Calculations on alpha-arsenic telluride in C2/m (biaxial ε∥ = -1.6%, (100) plane) with r2SCAN+D3(BJ) yield a volume per atom of 28.4 Å³/atom. Measurements on unstrained As2Te3 (C2/m) find a volume of 28.35 Å³/atom (300 K, diffraction).
With LDA, we obtain for Ag₃Rh₃Ni₆Al₄ in Cm a density of states within about 0.4 eV of the Fermi energy of 0.903 states/eV per atom.
Calculations on Co₃PdPt₂ in Amm2 (without spin polarization) with r²SCAN yield a density of states within about 0.4 eV of the Fermi energy of 2.283 states/eV per atom.
Calculations on Fe₆C₃N₂ in R3̄m (6 GPa) with HSE06 yield a volume per atom of 8.6 Å³/atom.
With MS2, we obtain for Na₂TlPTe₄ in I4̄2m a calculated lowest direct bandgap of 1.039 eV.
With LDA, we obtain for N in Immm (at 3 GPa) a conduction-band effective mass of 1.58 mₑ.
Calculations on Ga₂InPAs₂ in P3m1 with HSE06 yield a calculated lowest direct bandgap of 0.970 eV.
With HSE06, we obtain for epsilon-cobalt in P4₁32 ((001) in-plane biaxial strain of -3.6%, no out-of-plane cell relaxation) a density of states within about 0.4 eV of the Fermi energy of 0.310 states/eV per atom, a spin polarization near EF of -42.33 % and a maximum spin magnetic moment on a single atom of 2.014 μB. When unstrained Co (phase not stated) is measured, the ordered moment is 1.71 μB (for Co, net of 3d and 4s parts, neutron diffraction).